chalcopyrite CuGaTe2 (I-42d, No. 122)
functional: HSE06
computed energy band gap: 1.32 eV
expt.: band gap = 1.24 eV (chalcopyrite)

Ba2BiSbO6 (R-3)
functional: r2SCANh
computed energy band gap: 2.99 eV

KSeH (P21/m, No. 11)
functional: r²SCAN
clamped-ion permittivity ε∞ computed with the r2SCAN functional: 3.03

rhombohedral Sb2Te3 (R-3m)
functional: rev-vdW-DF2
mass density: 6.35 g cm⁻³
energy above the lowest-energy combination of other phases: -30 meV atom⁻¹
electronic density of states at the Fermi level N(EF): 0.00 per eV per atom
expt.: density = 6.511 g/cm³ (tellurantimony, calculated from cell, X-ray)

MgAl2H8 (P2, No. 3)
functional: vdW-DF-cx
heat of formation: -0.07 eV/atom
expt.: MgAl2H8 (P-3m1): formation enthalpy = -96.6 kJ/mol (single crystal)

FeMoO5 (Cm)
functional: r²SCAN
mass density: 2.92 g cm⁻³
energy above the lowest-energy combination of other phases: 168 meV atom⁻¹
cohesive energy: 5.12 eV/atom

CsMnP (P4/nmm)
functional: a test of r2SCAN+rVV10's magnetic order (no splitting calculated)
HSE06 mean altermagnetic band splitting: 0.000 eV

Cs2TlVF6 (Fm-3m, No. 225)
functional: PBE
heat of formation: -2.67 eV/atom

Fe2Zr3Ta2O13 (Cm, No. 8)
functional: PBE
mass density: 5.78 g cm⁻³
energy above the lowest-energy combination of other phases: 75 meV atom⁻¹
cohesive energy: 6.94 eV/atom

tetragonal CsAgCl2
functional: the RPA on the volume (on PBEsol's orbitals)
V0 (RPA): 30.88 Å³/atom
expt.: CsAgCl2 (Cmcm): volume = 29.84 Å³/atom (diffraction)

RbZrVF7 (Cmcm, No. 63)
functional: r2SCAN+U
heat of formation: -3.58 eV/atom

orthorhombic-II HfO2
functional: HSE06
computed energy band gap: 4.97 eV
expt.: HfO2 (phase not stated): band gap = 5.8 eV (approximate)